Calculated properties

With r2SCAN+D3(BJ), we obtain for ZrSn2S5Se in P3m1 a volume of 23.3 Å³ per atom.
With HSE06 hybrid DFT, we obtain for hcp Ru in P63/mmc (+3% uniaxial strain along [11-20]) a volume of 13.4 Å³ per atom. As measured, unstrained Ru (P63/mmc) has a volume of 13.57 Å³/atom (diffraction).
Calculations on RuPt in Pm-3m with DFT (PBEsol) yield a volume of 14.5 Å³ per atom.
Calculations on ScRbTe₂ in P6₃/mmc with DFT-LDA yield a volume of 31.4 Å³ per atom.
Calculations on SnZr₂N in R3̄m with HSE06 hybrid DFT yield a volume of 17.3 Å³ per atom.
With HSE06 hybrid DFT, we obtain for Au5Ag in Cmmm (-1% uniaxial strain along [010]) a volume of 17.5 Å³ per atom.
Calculations on Mg2LaBiO6 in R-3 with HSE06 hybrid DFT yield a volume of 13.6 Å³ per atom.
With PBE0, we obtain for Ca₃SiF₂ in Cmcm a volume of 21.5 Å³ per atom.
With DFT (PBEsol), we obtain for NiAs-type magnesium selenide in P6₃/mmc a volume of 20.3 Å³ per atom.
With DFT (PBEsol), we obtain for germanium ditelluride (GeTe₂) in Fdd2 a volume of 35.2 Å³ per atom.
Calculations on Cu₂NaK₃As₂ in Pm with r2SCAN+D3(BJ) yield a volume of 25.2 Å³ per atom.
Calculations on AuKCsP in P2₁/m (external pressure of 2 GPa) with PET-OMAD-S+D3(BJ) (machine-learned potential) yield a volume of 26.2 Å³ per atom.
Calculations on InGa3Sb4 in Amm2 with DFT (PBEsol) yield a volume of 30.1 Å³ per atom.
With r2SCAN meta-GGA, we obtain for Au₄Ni in I4/m a volume of 16.1 Å³ per atom.
Calculations on Sn₂Si₅C in Cmm2 with LAK yield a volume of 21.0 Å³ per atom.
Calculations on CdZn₃Be₂Se₂S₂Te₂ in P1 with r2SCAN meta-GGA yield a volume of 22.3 Å³ per atom.
Calculations on VTiHfSi₆ in Cm with DFT (PBEsol) yield a volume of 14.1 Å³ per atom.
Calculations on Pt₂Hf₃SSe₉ in P3m1 (-1% [11̄00] uniaxial strain) with r2SCAN+rVV10 yield a volume of 23.5 Å³ per atom.
Calculations on Mg8Cu2AlZn in P422 with HSE06 hybrid DFT yield a volume of 19.4 Å³ per atom.
Calculations on copper indium telluride (CuInTe₂) in I4̄2d (-2% [100] uniaxial strain) with DFT (PBEsol) yield a volume of 29.4 Å³ per atom. As measured, unstrained CuInTe2 (I-42d) has a volume of 29.33 Å³/atom (diffraction).
Calculations on K2Li2ThS4 in C2/m with r2SCAN meta-GGA yield a volume of 24.4 Å³ per atom.
Calculations on IrAlLi₂O₄ in P2/m (under biaxial strain of +2% in the (100) plane) with MACE-MPA-0 (machine-learned potential) yield a volume of 9.3 Å³ per atom.
With DFT (PBEsol), we obtain for PtBe₅ in F4̄3m a volume of 8.7 Å³ per atom.
With r2SCAN meta-GGA, we obtain for LaCsS₂O₈ in P3̄m1 a volume of 20.0 Å³ per atom. In experiments on LaCsS2O8 (P21/c), the volume is 15.53 Å³/atom (diffraction).
With DFT (PBEsol), we obtain for Cu₈RhNi in P2/m a volume of 11.5 Å³ per atom.
Calculations on SnHfSe₂Te₂ in C2/m (under biaxial strain of +1% in the (100) plane) with HSE06+D3(BJ) yield a volume of 27.2 Å³ per atom.
Calculations on LaCaAsTe in R3m with DFT (PBEsol) yield a volume of 30.0 Å³ per atom.
Calculations on gadolinium vanadate (GdVO₄) in P4/nbm with DFT (PBEsol) yield a volume of 11.8 Å³ per atom. When GdVO4 (I41/amd) is measured, the volume is 13.63 Å³/atom (diffraction).
With r2SCAN meta-GGA, we obtain for Li2YO6I in R-3 a volume of 11.6 Å³ per atom.
With HISS, we obtain for Tl₂H₂I₃Br in Fmm2 a volume of 33.2 Å³ per atom.
Calculations on NbHfP in P6̄2m with HSE12 yield a volume of 16.5 Å³ per atom.
Calculations on Zn₂RhCa in R3m with HSE06 hybrid DFT yield a volume of 20.8 Å³ per atom.